First-principles data

HSE03 run on intermetallic Ag4CuAl3 (P2/m) finished: computed band gap = 0.00 eV
MACE-MPA-0 (machine-learned potential) run on DyHgPb (F-43m) finished: lowest optical phonon at the zone centre (negative if imaginary) = 71.85 cm⁻¹
HSE06 run on CdCl2 (cadmium chloride), ultrathin sheet finished: computed smallest direct gap = 5.166 eV
PBEsol run on intermetallic FePt3Pd8 (P2/m) finished: volume = 14.4 Å³/atom
SevenNet-0 (machine-learned potential) run on AsSb (C2/m) finished: shear modulus (Hill average) = 13.51 GPa, Young's modulus (Hill average) = 35.05 GPa, Poisson's ratio (Hill average) = 0.297, longitudinal speed of sound in a polycrystal = 2.795 km/s, transverse speed of sound in a polycrystal = 1.502 km/s, elastic Debye temperature = 165.9 K
HSE12 run on C4H6N2Se3 (P21/c), on the lattice of C4H6N2S3 finished: computed smallest direct gap = 3.456 eV, hole mass (harmonic mean over directions) = 2.875 m_e
MS1 run on Zn2Al2N2SO (Pm), on the lattice of Zn2Ga2N2SO finished: computed smallest direct gap = 1.276 eV
r²SCAN run on Pb4CdS4Se (R3m), +0.75% uniaxial strain along [11-20] finished: hole mass (harmonic mean over directions) = 0.250 m_e, energy relative to the unstrained cell = 0.231 meV/atom, uniaxial stress, positive in tension = 0.423 GPa
HSE06 run on rhombohedral NiLaO3, +1.2% uniaxial strain along [1-100] finished: volume = 11.0 Å³/atom; vs lab value: unstrained NiLaO3 (R-3c): volume = 11.30 Å³/atom (diffraction)
HSE06 run on intermetallic ZnAl5 (Cmmm) finished: density of states within about 0.2 eV of the Fermi level = 0.269 states/eV per atom
MACE-MPA-0 (machine-learned potential) run on SiAs2O7 (P63/m) finished: lowest optical phonon at the zone centre (negative if imaginary) = -30.03 cm⁻¹
HSE06 run on Fe3AlInSi3 (P-1), -1% biaxial strain in the (001) plane finished: computed smallest direct gap = 1.001 eV, energy relative to the unstrained cell = 3.204 meV/atom, mean in-plane stress, positive in tension = -3.978 GPa
PET-OMAD-S+D3(BJ) (machine-learned potential) run on HfOBr2 (R3m), at 0.5 GPa finished: volume = 19.2 Å³/atom
PBEsol run on RbIBr2 (rubidium dibromoiodide) (R-3m), -1.2% uniaxial strain along [0001] finished: volume = 53.1 Å³/atom
PET-OMat-S (machine-learned potential) run on intermetallic AgAl4 (R-3m), -2.4% uniaxial strain along [1-100] finished: volume = 16.5 Å³/atom
TASK run on AuAlSnSe4 (C2), I-4 order finished: median energy of the optical transitions = 5.164 eV
HSE06 run on α-Ta2C (P-3m1), -1.5% biaxial strain in the (10-10) plane finished: computed band gap = 0.00 eV; vs lab value: unstrained Ta2C (P-3m1): band gap = 0 eV (a metal, no gap)
PBEsol run on V2WS2Se4 (P3m1) finished: net magnetic moment = 0.18 μB/atom
OFR2 run on YPd2Zn (Pmma), on the lattice of YNi2Zn finished: density of states within about 0.2 eV of the Fermi level = 0.482 states/eV per atom
OFR2 run on rhombohedral molybdenum diboride finished: computed band gap = 0.00 eV; vs lab value: MoB2 (phase not stated): band gap = 0 eV (a metal, no gap)
PBEsol+DMFT run on HfNb3O8 (R-3m), -1% biaxial strain in the (0001) plane finished: largest lasting moment of a d shell in the paramagnet = 0.893 μB, largest instantaneous moment of a d shell = 1.491 μB
r²SCAN run on intermetallic Nb4Au3 (P6/mmm) finished: lattice constant a = 5.314 Å, lattice constant c = 5.106 Å, density = 12.80 g/cm³, mean distance to the nearest neighbour = 2.663 Å
r²SCAN run on ScNbO4 (scandium niobate) (P-4m2) (remark: doubtful) finished: mean electron effective mass = 0.68 m_e
r²SCAN run on Fe2P-type Pt2Ge (P-62m) finished: volume = 15.5 Å³/atom